Calculated properties

Calculations on Al3C2Si [P6_3/mmc, #194] with GGA-PBEsol (remark: without LO-TO splitting) yield a top zone-centre optical mode of 670 cm^-1. With rigid-ion Morse (force field), we obtain for MgCu2TiO4 [P-6m2, #187] (remark: without LO-TO splitting) a top zone-centre optical mode of 844 cm^-1. With GGA-PBE, we obtain for BiGaAl2Sb4 [P-4m2, #115] (remark: without LO-TO splitting) a top zone-centre optical mode of 302 cm^-1. Calculations on Ba2SrTi3O9 [Pmm2, #25] with rigid-ion Morse (force field) (remark: doubtful; without LO-TO splitting) yield a top zone-centre optical mode of 698 cm^-1. With PET-MAD-S 1.6+D3(BJ) (machine-learned potential), we obtain for CsNa2CuSe2 [P4mm, #99] (remark: without LO-TO splitting) a top zone-centre optical mode of 263 cm^-1. Calculations on HfAg3 [Pm-3m] with PET-OMat-S (machine-learned potential) (remark: without LO-TO splitting) yield a top zone-centre optical mode of 124 cm^-1. When ZnGa2Se4 (I-4) is measured, the highest zone-centre phonon is 259 cm⁻¹ (room-temperature Raman). With GGA-PBEsol, we obtain for defect chalcopyrite ZnGa2Se4 [I-4, #82] (remark: without LO-TO splitting) a top zone-centre optical mode of 254 cm^-1. Experimentally, unstrained K3NaCr2O8 (P-3m1) has a highest zone-centre phonon of 943.5 cm⁻¹ (powder, 297 K, infrared absorption). Calculations on K3NaCr2O8 [P-3m1, #164] (uniaxial strain ∥ [0001]: -3%) with GGA-PBE (remark: without LO-TO splitting) yield a top zone-centre optical mode of 971 cm^-1. With GFN1-xTB (tight binding), we obtain for ZrTi3S8 [Cmmm] (remark: doubtful: it relaxed to a cell whose proportions differ from the given one's by over 8%; without LO-TO splitting) a top zone-centre optical mode of 394 cm^-1. Calculations on CuPt-ordered Ga2PAs [R3m, #160] (same cell size and shape as Al2PAs) with GFN1-xTB (tight binding) (remark: without LO-TO splitting) yield a top zone-centre optical mode of 347 cm^-1. Calculations on Cu2MgSiO4 [P-3m1, #164] with SevenNet-0 (machine-learned potential) (remark: without LO-TO splitting) yield a top zone-centre optical mode of 791 cm^-1. With SevenNet-l3i5+D3(BJ) (machine-learned potential), we obtain for LiCaGaAs2 [P3m1] (-1.2% biaxial strain in the (0001) plane) (remark: without LO-TO splitting) a top zone-centre optical mode of 374 cm^-1. With GGA-PBE, we obtain for α-NaOH [Cmcm, #63] (uniaxial strain ∥ [010]: -3%) (remark: without LO-TO splitting) a top zone-centre optical mode of 3712 cm^-1. Calculations on AlYSc2O6 [P4/mmm, #123] with MACE-MPA-0 (machine-learned potential) (remark: without LO-TO splitting) yield a top zone-centre optical mode of 604 cm^-1. Calculations on YSi2TaO8 [I-4m2, #119] (+3% [001]/[110] shear strain) with GGA-PBEsol (remark: without LO-TO splitting) yield a top zone-centre optical mode of 1050 cm^-1. Calculations on HfTiO4 [I-4m2, #119] (uniaxial strain ∥ [001]: +2%) with GGA-PBEsol (remark: without LO-TO splitting) yield a top zone-centre optical mode of 689 cm^-1. When AlN (F-43m) is measured, the highest zone-centre phonon is 646 cm⁻¹ (film, infrared spectroscopic ellipsometry). Calculations on rock-salt AlN (uniaxial strain ∥ [111]: -1%) with GGA-PBEsol (remark: without LO-TO splitting) yield a top zone-centre optical mode of 476 cm^-1. With rigid-ion Morse (force field), we obtain for SnGeO4 [Cmmm, #65] (uniaxial strain ∥ [001]: -3%) (remark: without LO-TO splitting) a top zone-centre optical mode of 926 cm^-1. Calculations on Nb2S5 [C2/m, #12] with SevenNet-l3i5 (machine-learned potential) (remark: without LO-TO splitting) yield a top zone-centre optical mode of 492 cm^-1. Calculations on TaSi2 [I4/mmm, #139] with GGA-PBE (remark: doubtful: differences from other cells or methods may come from unequal k-meshes, smearings or other settings; without LO-TO splitting) yield a top zone-centre optical mode of 339 cm^-1. Calculations on AuAgCd2 [Fm-3m, #225] (same cell size and shape as AuAgZn2) with GGA-PBE (remark: without LO-TO splitting) yield a top zone-centre optical mode of 187 cm^-1. With MACE-MPA-0 (machine-learned potential), we obtain for LaYGa2O6 [I-42m] (remark: without LO-TO splitting) a top zone-centre optical mode of 698 cm^-1. Calculations on NbN [Fm-3m, #225] with r²SCAN (remark: without LO-TO splitting) yield a top zone-centre optical mode of 354 cm^-1. With GGA-PBE, we obtain for B2 MgAu [Pm-3m, #221] (remark: without LO-TO splitting) a top zone-centre optical mode of 189 cm^-1. With GGA-PBE, we obtain for HgCdSeTe [Pmm2, #25] (remark: without LO-TO splitting) a top zone-centre optical mode of 157 cm^-1. With LDA, we obtain for ZrTiS4 [P-3m1, #164] (biaxially strained by -2.4% in the (0001) plane) (remark: without LO-TO splitting) a top zone-centre optical mode of 395 cm^-1. Calculations on WNiAl2 [Fm-3m, #225] with MACE-MPA-0 (machine-learned potential) (remark: without LO-TO splitting) yield a top zone-centre optical mode of 322 cm^-1. With GGA-PBE, we obtain for ScCu2GaO4 [P-3m1, #164] (biaxially strained by +3% in the (0001) plane) (remark: without LO-TO splitting) a top zone-centre optical mode of 704 cm^-1. With PET-OMat-S (machine-learned potential), we obtain for hcp Li [P63/mmc] (remark: without LO-TO splitting) a top zone-centre optical mode of 323 cm^-1. With GGA-PBEsol, we obtain for PbSnS2 [R-3m, #166] (remark: without LO-TO splitting) a top zone-centre optical mode of 228 cm^-1. Calculations on V2CN [P4/mmm, #123] with GGA-PBE (remark: without LO-TO splitting) yield a top zone-centre optical mode of 594 cm^-1. With PET-MAD-S 1.6 (machine-learned potential), we obtain for ScInAl4N6 [Cm, #8] (remark: without LO-TO splitting) a top zone-centre optical mode of 733 cm^-1.